Computed values

Compound & Space group & System & Functional & Remark & Result & experiment \\
\hline
RhCu$_{2}$Al$_{4}$ & Cmmm & - & GGA-PBEsol & - & ΔE$_{f}$ -0.5 eV atom⁻¹ & - \\
Cu$_{7}$Te & Fm$\bar{3}$m & - & PET-MAD-S 1.6 (machine-learned potential) & - & K$_{0}$ 117 GPa & - \\
Ba$_{8}$P$_{4}$SO & C2/m & - & GGA-PBEsol & doubtful & direction-averaged hole mass m$_{h}$ (harmonic mean) 0.672 m₀ & - \\
NaGaH4 & F-43m & - & r²SCAN+D4 & - & ΔE$_{f}$ -0.1 eV atom⁻¹ & - \\
VW$_{3}$ & P4/mmm & - & r²SCAN+D3(BJ) & - & volume 15 Å³ per atom & - \\
BaVNiAs$_{2}$ & I$\bar{4}$m2 & - & r²SCAN & - & net spin moment 0.2 μ_B/atom & - \\
CdO & Fm-3m & +2.4% biaxial strain in the (001) plane & SCAN & - & volume 13 Å³ per atom & unstrained CdO (Fm-3m): volume 12.95 Å³/atom (diffraction) \\
LiNbRhGa & F-43m & - & HSE & - & computed band gap 1.0 eV & - \\
CaNi3Al2 & P6/mmm & at 4 GPa & SevenNet-l3i5 (machine-learned potential) & - & min. optical phonon freq. at Γ (imag. as negative) 12.82 1/cm & - \\
TaWMo & Amm2 & - & HSE12 & - & near-Fermi-level density of states (DOS, window half-width ≈ 0.2 eV) 0.369 states/eV per atom & - \\
Mg$_{2}$AuIn & P4/mmm & - & PET-OMAD-S (machine-learned potential) & - & modulus of rigidity (Hill average) 22.73 GPa; Young's modulus (Voigt–Reuss–Hill average) 61.01 GPa; C11 96.10 GPa; C12 37.79 GPa; C13 57.84 GPa; C33 79.89 GPa & - \\
Na2LiWO3F3 & R3 & - & HSE & doubtful: the cell and its end members may not have kept one structure & E$_{mix}$ (ref. Na$_{3}$WO$_{3}$F$_{3}$ and Li$_{3}$WO$_{3}$F$_{3}$, both R3) 7.280 meV atom⁻¹ & - \\
ordered LiSn$_{0.5}$Ge$_{0.5}$SeS & Fmm2 & - & r²SCAN & - & volume 23 Å³ per atom & - \\
LaZrCo2Si2 & P-3m1 & -3% biaxial strain in the (0001) plane & OFR2 & - & near-Fermi-level density of states (DOS, window half-width ≈ 0.2 eV) 0.898 states/eV per atom & - \\
In4Bi3Sb & P-43m & - & r²SCAN & - & K$_{0}$ 38 GPa & - \\
NbWS$_{3}$Se & P3m1 & - & HSE06+D3(BJ) & - & computed band gap 0.0 eV & - \\
FeMn$_{4}$ & I4/m & - & MEAM (force field) & not the ground state & C44 62.42 GPa; ν$_{VRH}$ 0.365; longitudinal acoustic velocity (polycrystalline average) 5.128 km s⁻¹; transverse acoustic velocity v$_{T}$ in polycrystalline form 2.362 km s⁻¹; Debye temperature (elastic) 342.8 K & - \\
MgAlIn2 & I-4m2 & -3% biaxial strain in the (001) plane & TM & - & near-Fermi-level density of states (DOS, window half-width ≈ 0.2 eV) 0.393 states/eV per atom; average v$_{F}$ 13.10 10⁵ m/s; average in-plane stress (tensile positive) -1.471 GPa & - \\
Mg$_{2}$Cd$_{4}$S$_{3}$Se$_{3}$ & P2/m & - & HSE & - & computed band gap 0.9 eV & - \\
Cs3F2Cl & P-3m1 & - & WC & - & ΔE$_{f}$ -2.7 eV atom⁻¹ & - \\
Au$_{2}$HgSiS$_{3}$Te & Cm & - & HSE & - & volume 26 Å³ per atom & - \\
In$_{2}$Al$_{4}$P$_{3}$As$_{3}$ & P3m1 & - & GGA-PBEsol & - & direction-averaged hole mass m$_{h}$ (harmonic mean) 0.278 m₀; modulus of rigidity (Hill average) 36.32 GPa; Young's modulus (Voigt–Reuss–Hill average) 93.34 GPa; C11 125.2 GPa; C12 51.51 GPa & - \\
MgZr$_{3}$N & Pmmm & -3.6% biaxial strain in (100), no Poisson relaxation & optB88-vdW & - & computed band gap 0.0 eV & - \\
ordered Mg$_{0.5}$Zn$_{0.5}$Se$_{0.75}$Te$_{0.25}$ & R3m & - & HSE & - & computed band gap 1.8 eV & - \\
Ba$_{2}$PdAuP$_{2}$ & P$\bar{6}$m2 & under 4 GPa & HSE & - & min. optical phonon freq. at Γ (imag. as negative) 67.54 1/cm & - \\
CsRbTe & P4$_{2}$/mmc & - & LDA & - & transverse acoustic velocity v$_{T}$ in polycrystalline form 0.976 km s⁻¹; Debye temperature (elastic) 89.78 K & - \\
Pt2Mo-type VNi2 & Immm & -1.6% biaxial strain in the (001) plane & MEAM (force field) & doubtful: it relaxed to a cell whose proportions differ from the given one's by over 8% & volume 12 Å³ per atom & unstrained VNi2 (Immm): volume 11.57 Å³/atom (diffraction) \\
Mg2ScPd3 & P4/mmm & -1.5% uniaxial strain along [110] & r²SCAN & doubtful & elastic strain energy 1.764 meV atom⁻¹ & - \\
BAlPSb & R3m & - & MN15-L & - & direction-averaged hole mass m$_{h}$ (harmonic mean) 0.258 m₀ & - \\
ordered Ga$_{1.5}$Al$_{0.5}$PN & Pm & - & TM & - & average electron effective mass 0.20 m₀ & - \\
NbRuAl & Cmcm & - & HSE & - & computed band gap 0.0 eV & - \\
YNi2Si2 & I4/mmm & -1% biaxial strain in the (110) plane & PET-OMAD-S (machine-learned potential) & - & elastic strain energy 1.720 meV atom⁻¹; average in-plane stress (tensile positive) -1.988 GPa & - \\